{"compound": "Al2NP", "space_group": "P3m1", "system": "(11-20) surface plane, t_film = 8.7 Å", "method": "DFT-PBE", "valence band maximum below the vacuum level [eV]": 5.07}
{"compound": "B6As2PSb3", "space_group": "P31m", "method": "DFT-PBE", "harmonic mean of the directional hole effective masses [m_e]": 0.308, "Voigt–Reuss–Hill shear modulus [GPa]": 102.5, "Young's modulus (Voigt–Reuss–Hill average) [GPa]": 236.9, "ω_max(Γ) of the simulation cell [cm⁻¹]": 707.4, "mixing energy relative to B2PSb and B2AsSb in the P3m1 structure [meV atom⁻¹]": -5.413, "ν_H": 0.156}
{"compound": "rutile GeO2", "space_group": "P42/mnm", "system": "(001) surface, 8.7 Å film", "method": "DFT-PBEsol", "valence band maximum below the vacuum level [eV]": 6.88}
{"compound": "ordered In0.5Al0.5P0.5As0.5", "space_group": "Pmm2", "method": "PET-OMAD-S+D3(BJ) (machine-learned potential)", "compression modulus [GPa]": 72}
{"compound": "ordered Al0.25In0.75Se", "space_group": "P1", "system": "2D sheet, 1-layer slab", "method": "DFT (LDA)", "valence band maximum below the vacuum level [eV]": 5.47}
{"compound": "Au3Pd5", "space_group": "I4/mmm", "method": "EAM (force field)", "Voigt–Reuss–Hill shear modulus [GPa]": 39.17, "Young's modulus (Voigt–Reuss–Hill average) [GPa]": 109.5, "ω_max(Γ) of the simulation cell [cm⁻¹]": 189.9, "ΔE_mix vs. Fm-3m Au and Fm-3m Pd [meV atom⁻¹]": -33.99, "ν_H": 0.398, "polycrystalline longitudinal sound velocity [km/s]": 3.930}
{"compound": "Ge2SiN4", "space_group": "I-42d", "method": "DFT-PBEsol", "calculated band gap [eV]": 2.24}
{"compound": "B1 HfC", "system": "(001) surface plane, t_film = 13.9 Å", "observed": "HfC (Fm-3m): work function = 3.4 eV", "method": "DFT-PBE", "WF [eV]": 4.09}
{"compound": "SnHfO4", "space_group": "C2/m", "method": "DFT-PBE", "formation energy [eV per atom]": -2.58}
{"compound": "2H-SiC", "space_group": "P6_3mc", "system": "(10-10) surface plane, slab thickness 13.3 Å, H-passivated", "method": "PBE+D4", "E_vac − E_CBM [eV]": 2.35}
{"compound": "Ti2SnBa3O9", "space_group": "Cmm2", "system": "neutral Ba vacancy defect (site 2 of 2), simulation box of 30 atoms", "method": "DFT-PBEsol", "calculated widest band gap in the vicinity of the Fermi level [eV]": 2.707, "calculated E_gap (HOMO-LUMO) [eV]": 0.000}
{"compound": "WRuO4", "space_group": "P-421m", "system": "N substituting for O (next to 2 Ru and 1 W), 1 in 16", "method": "DFT-PBEsol", "substitution energy E_sub [eV]": 1.90}
{"compound": "fluorite-type CoSi2", "space_group": "Fm-3m", "system": "(111) surface, 15.3 Å film", "method": "DFT-PBE", "near-Fermi-level density of states (DOS, window half-width ≈ 0.2 eV) [states/eV per atom]": 0.459}
{"compound": "VEuLaPO8", "space_group": "I-4m2", "method": "DFT-PBEsol", "near-Fermi-level density of states (DOS, window half-width ≈ 0.4 eV) [states/eV per atom]": 0.734, "spin polarization P close to the Fermi level [%]": 90.49, "largest local magnetic moment (spin contribution) [Bohr magnetons]": 6.026, "mixing energy relative to LaEuV2O8 and LaEuP2O8 in the I-4m2 structure [meV atom⁻¹]": 11.71}
{"compound": "ordered Ga0.375Al0.625As", "space_group": "Cm", "method": "DFT-PBE", "harmonic mean of the directional hole effective masses [m_e]": 0.150}
{"compound": "AlTi", "space_group": "P-6m2", "system": "(11-20) surface plane, t_film = 5.7 Å", "method": "DFT-PBE", "WF [eV]": 3.54}
{"compound": "Al2CuSiN4", "space_group": "P-6m2", "system": "(11-20) surface plane, t_film = 7.9 Å", "method": "DFT-PBE", "near-Fermi-level density of states (DOS, window half-width ≈ 0.2 eV) [states/eV per atom]": 0.175}
{"compound": "Fe2CaP2", "space_group": "I4/mmm", "method": "DFT-PBE", "formation energy [eV per atom]": -0.86}
{"compound": "NaTl-type LiCd", "space_group": "Fd-3m", "system": "(111) surface, 7.6 Å film", "method": "BLYP", "calculated band gap [eV]": 0.00}
{"compound": "GaIn2Sb2As", "space_group": "Cm", "system": "(010) surface plane, t_film = 4.5 Å", "method": "MACE-MPA-0+D3(BJ) (machine-learned potential)", "surface energy γ [J/m²]": 0.54}
{"compound": "Rb4HCl3", "space_group": "P4/mmm", "system": "(110) surface plane, t_film = 16.1 Å", "method": "DFT-PBEsol", "vertical distance between the film's topmost and bottommost nuclei [Å]": 13.08, "shortest interatomic distance d_min [Å]": 2.930}
{"compound": "triclinic RuP4", "observed": "volume = 15.44 Å³/atom (diffraction)", "method": "DFT-PBE", "V/N [Å3/atom]": 15.8}
{"compound": "MoTiSi2", "space_group": "P2_1/m", "system": "(010) surface plane, t_film = 4.0 Å", "method": "DFT-PBE", "WF [eV]": 4.15}
{"compound": "HfPtBi", "space_group": "I4mm", "system": "neutral Hf interstitial, 27-atom cell, from the pure elements", "method": "DFT-PBEsol", "remark": "doubtful: it includes the strain energy of another functional's geometry", "defect formation energy [eV]": 1.52}
{"compound": "Si3GeSn2", "space_group": "Imm2", "method": "PET-OMat-S (machine-learned potential)", "V/N [Å3/atom]": 25.8}
{"compound": "In2PSb", "space_group": "P3m1", "system": "(11-20) surface, 6.6 Å film", "method": "DFT-PBEsol", "valence band maximum below the vacuum level [eV]": 5.04}
{"compound": "fcc Ru", "system": "(001) surface plane, t_film = 5.6 Å", "observed": "Ru (P63/mmc): work function = 5.52 eV ((001) face)", "method": "DFT-PBEsol", "WF [eV]": 5.01}
{"compound": "Cu3Au-type Ir3V", "method": "PET-MAD-S 1.6 (machine-learned potential)", "formation energy [eV per atom]": -0.52}
{"compound": "orthorhombic MgGeN2", "system": "(100) surface plane, t_film = 5.5 Å", "method": "PW91", "remark": "doubtful: it includes the strain energy of another functional's geometry", "surface energy γ [J/m²]": 1.63}
{"compound": "ordered In0.5Ga0.5N", "space_group": "P3m1", "system": "(11-20) surface plane, t_film = 5.0 Å", "method": "revPBE+D3(BJ)", "E_vac − E_CBM [eV]": 4.43}
{"compound": "ordered Hf0.5Ti0.5O2", "space_group": "C2/m", "system": "neutral Hf vacancy defect, 36-atom supercell, elemental reference states", "method": "MACE-MPA-0 (machine-learned potential)", "defect formation energy [eV]": 12.92}
{"compound": "LiLaTi2O6", "space_group": "Pmm2", "system": "Nb substituting for Ti, 1 in 8", "method": "DFT-r2SCAN", "lattice constant a [Å]": 3.913, "unit-cell edge length b [Å]": 7.815, "c [Å]": 3.903, "mean dopant–neighbour distance over the 6 closest atoms [Å]": 1.977, "volumetric strain based on volume per atom [%]": 0.734}